## C$_{12}$H$_{12}$F$_4$CuN$_2$ [#2]
DFT (LDA) results
remark: doubtful: the run may have ended in a false, metastable or unconverged electronic or spin state
max. atomic spin moment m$_s$: 0.000 μB

## β-MnO$_2$, -0.75% biaxial strain in the (001) plane
DFT-r2SCAN results
max. atomic spin moment m$_s$: 2.392 μB
energy difference ΔE with respect to the unstrained lattice: 1.535 meV/atom
half-trace of the in-plane stress tensor (compression negative): -3.625 GPa
experimental value: unstrained MnO2 (P42/mnm): ordered moment 2.34 μB (for Mn)

## CsMnCl$_3$ [#221], +3% biaxial strain in the (001) plane
DFT (LDA) results
max. atomic spin moment m$_s$: 4.118 μB
E$_{MAE}$ (easy axis > 0): -0.006 meV/atom
E$_{MCA}$/V (easy axis positive): -0.038 MJ/m³
orbital contribution to the magnetic moment of the most magnetic element: 0.009 μB
energy difference ΔE with respect to the unstrained lattice: 8.311 meV/atom
half-trace of the in-plane stress tensor (compression negative): 2.147 GPa

## SrRuTeO$_6$ [#149], -1.5% biaxial strain in the (0001) plane
HISS results
max. atomic spin moment m$_s$: 1.386 μB

## CeAg2In Heusler compound
EV93 results
max. atomic spin moment m$_s$: 0.835 μB
experimental value: ordered moment 0.97 μB (L2_1 (Heusler), for Ce, neutron diffraction)

## CuCoRhF$_6$ [#149], spins up-up-down
TM results
max. atomic spin moment m$_s$: 2.690 μB
relative energy vs. the run started with all spins parallel: -0.884 meV per Co atom

## CdRhF$_6$ [#163]
DFT-HSE06 results
max. atomic spin moment m$_s$: 0.799 μB

## CrRuIrGa [R3m], +2% uniaxial strain along [1-100]
DFT-PBEsol results
remark: doubtful: the result may have an error that comes from the set-up or the analysis
max. atomic spin moment m$_s$: 2.176 μB

## TiNb2Mn3 [P4/mmm]
LDA+SOC results
max. atomic spin moment m$_s$: 0.023 μB

## SmAgPb [P63mc]
DFT-PBEsol results
max. atomic spin moment m$_s$: 5.629 μB

## FeAsO$_4$ [#5]
DFT-PBEsol results
max. atomic spin moment m$_s$: 3.877 μB
experimental value: FeAsO4 (P21/c): ordered moment 4.01 μB (for Fe, 4.2 K, time-of-flight neutron powder diffraction)

## PuF$_3$ [#176]
DFT-PBEsol results
max. atomic spin moment m$_s$: 4.976 μB

## Eu$_2$SiN$_2$O$_2$ [#164]
DFT-r2SCAN results
max. atomic spin moment m$_s$: 5.877 μB

## CrSCl [#59]
LDA (VWN)+U results
max. atomic spin moment m$_s$: 2.925 μB

## Rb$_2$NiBr$_5$ [#107]
DFT-PBEsol results
max. atomic spin moment m$_s$: 0.636 μB

## K$_2$BaIrO$_4$ [#119], +1% biaxial strain in the (001) plane
M06-SX results
max. atomic spin moment m$_s$: 1.841 μB